First-principles data

When In<sub>2</sub>CaGeO<sub>6</sub> in R-3 (40% unlike-species pairs, R-3 ordering) is calculated with MACE-MPA-0 (machine-learned potential), the volume per atom is 13.9 Å3/atom.

We ran r2SCANh on copper indium sulfide in Aem2 and found that its calculated bandgap is 0.36 eV. As measured, CuInS2 (chalcopyrite, I-42d) has a band gap of 1.53 eV (300 K).

We ran EAM (force field) on L12-ordered PtFe<sub>3</sub> and found that its volume per atom is 11.9 Å3/atom. In the lab, PtFe3 (Pm-3m) shows a volume of 14.49 Å³/atom (diffraction).

When ScTiPd6 in P4/mmm (+1% biaxial strain in the (001) plane) is calculated with OFR2, the energy difference ΔE with respect to the unstrained lattice is 1.662 meV/atom and the mean in-plane stress σ<sub>∥</sub> (positive = tensile) is 1.898 GPa.

When InPtTi<sub>6</sub> in Pm-3 (pressure: 1.5 GPa) is calculated with r²SCAN, the lattice parameter a is 5.103 Å, the calculated density is 7.462 g/cm³ and the mean distance to the closest neighbouring atom is 2.549 Å.

We ran GW (G0W0 from HSE06) on ZrAs<sub>2</sub>O<sub>6</sub>F<sub>2</sub> in P-3m1 and found that its calculated bandgap is 7.42 eV.

When BiInPd<sub>3</sub>Ni in P3m1 is calculated with GGA-PBEsol, the volume per atom is 16.5 Å3/atom.

We ran r²SCAN on CdBH<sub>5</sub> in C2/c and found that its formation enthalpy is 0.04 eV/atom.

When PbBa<sub>3</sub>S<sub>4</sub> in P4/mmm is calculated with GGA-PBEsol, the electron effective mass is 0.24 m_0.

When RhRb<sub>3</sub>O<sub>4</sub> in I4/mmm (-2% [100] uniaxial strain) is calculated with GGA-PBEsol, the calculated bandgap is 0.00 eV.

We ran GGA-PBEsol on CuFr<sub>2</sub>F<sub>5</sub> in P4/mmm and found that its total magnetic moment per atom is 0.12 μB/atom.

When Au<sub>2</sub>Ru<sub>3</sub>Sc<sub>6</sub> in Immm is calculated with r2SCAN+SOC, the volume per atom is 18.4 Å3/atom.

We ran HSE on TaRh5 in Cmmm (-0.5% biaxial strain in the (010) plane) and found that its D(E) averaged from about 0.2 eV below to about 0.2 eV above E<sub>F</sub> is 0.491 states/eV per atom, its energy difference ΔE with respect to the unstrained lattice is 1.019 meV/atom and its mean in-plane stress σ<sub>∥</sub> (positive = tensile) is -2.376 GPa.

When InB3P3As in Cm (+1% biaxial strain in the (001) plane) is calculated with HSE, the calculated direct band gap is 0.949 eV.

When W6PtAl in Pm-3 is calculated with v2-sregTM (remark: doubtful), the D(E) averaged from about 0.2 eV below to about 0.2 eV above E<sub>F</sub> is 0.368 states/eV per atom.

When Zr<sub>2</sub>STe<sub>3</sub> in Pm is calculated with rev-vdW-DF2, the formation enthalpy is -1.09 eV/atom.